Simulation summary

1. ferroelectric LiNbO$_3$, uniaxial [1$\bar{1}$00] strain of -3%, laterally clamped: r2SCAN static dielectric constant ε$_0$ 32.7 [measured: unstrained LiNbO3 (R3c): static permittivity 28 (single crystal, 298 K, component along modulating field)]
2. HfZr3O8 (C222), +3% biaxial strain in the (100) plane, other dimensions held: LDA static dielectric constant ε$_0$ 16.5
3. InGa$_3$Al$_2$P$_6$ (P$\bar{4}$m2, tetragonal), -1% isotropic strain within the (110) plane: PBEsol (remark: doubtful) static dielectric constant ε$_0$ 12.2
4. K$_2$AuAs (Cmcm, orthorhombic), +1% isotropic strain within the (001) plane: PBEsol (remark: doubtful) static dielectric constant ε$_0$ 13.6
5. corundum-type Ga$_2$O$_3$, +2.4% biaxial (0001) strain at constant perpendicular cell length: PBEsol static dielectric constant ε$_0$ 17.8 [measured: Ga2O3 (alpha, corundum, R-3c): static permittivity 18.01 (film, along c, 300 K, infrared ellipsometry with LST relation)]
6. ordered Mg$_{0.5}$Zn$_{0.5}$H$_2$O$_2$ (P2/m, monoclinic): PBE+D3(BJ) static dielectric constant ε$_0$ 8.4
7. AlN (F$\bar{4}$3m, cubic): PBEsol static dielectric constant ε$_0$ 8.5 [measured: AlN (F-43m): static permittivity 8.07 (film, from the ellipsometric dielectric function)]
8. ordered Mg$_{0.5}$Zn$_{0.5}$GeO$_3$ (R3, rhombohedral): PBEsol static dielectric constant ε$_0$ 13.0
9. LiC (Immm), +2.4% biaxial strain in the (001) plane: PBEsol static dielectric constant ε$_0$ 6.5
10. spinel Y2CdS4 (Fd-3m), +3% biaxial strain in the (001) plane, other dimensions held: PBEsol (remark: doubtful) static dielectric constant ε$_0$ 15.9
11. ordered Ga$_{0.75}$Al$_{0.25}$N (P3m1, trigonal): PBE static dielectric constant ε$_0$ 10.3
12. YScInN3 (P3m1): PBEsol static dielectric constant ε$_0$ 45.4
13. ordered Cd$_{0.5}$Zn$_{0.5}$Se$_{0.5}$Te$_{0.5}$ (P3m1, trigonal): PBEsol (remark: doubtful) static dielectric constant ε$_0$ 11.3
14. ordered Mg$_{0.5}$Zn$_{0.5}$S$_{0.75}$Se$_{0.25}$ (P3m1, trigonal): PBE static dielectric constant ε$_0$ 8.3
15. ordered Ba$_{0.5}$Ca$_{0.5}$CO$_3$ (R$\bar{3}$m, rhombohedral): PBEsol static dielectric constant ε$_0$ 12.3
16. marcasite-type OsP$_2$: PBE (remark: doubtful) static dielectric constant ε$_0$ 30.3
17. Cu2O (R-3m): PBEsol (remark: doubtful) static dielectric constant ε$_0$ 5.0 [measured: Cu2O (Pn-3m): static permittivity 7.6]
18. Sc5AlN6 (R32): PBEsol static dielectric constant ε$_0$ 111.0
19. rock-salt CsCl (Fm-3m): PBEsol static dielectric constant ε$_0$ 6.1 [measured: CsCl (Pm-3m): static permittivity 7.2 (table mostly at 300 K)]
20. LaOCl (P4/nmm, tetragonal): PBEsol static dielectric constant ε$_0$ 15.5 [measured: LaOCl (P4/nmm): static permittivity 10.8 (nanostructure, along c)]
21. ZnO: PBEsol (remark: doubtful) static dielectric constant ε$_0$ 10.7 [measured: static permittivity 8.75]
22. w-BN (P6$_3$mc, hexagonal), uniaxial [0001] strain of +3%, laterally clamped: r2SCAN static dielectric constant ε$_0$ 7.1 [measured: unstrained BN (phase not stated): static permittivity 7.1 (298 K, from infrared measurement)]
23. PbFCl-type SrFBr, sheared by +3.6% between the [001] and [110] axes: PBEsol static dielectric constant ε$_0$ 9.1
24. ordered Hf$_{0.25}$Ti$_{0.25}$Zr$_{0.5}$O$_2$ (I$\bar{4}$2m, tetragonal), +1.5% biaxial (110) strain at constant perpendicular cell length: PBE static dielectric constant ε$_0$ 39.1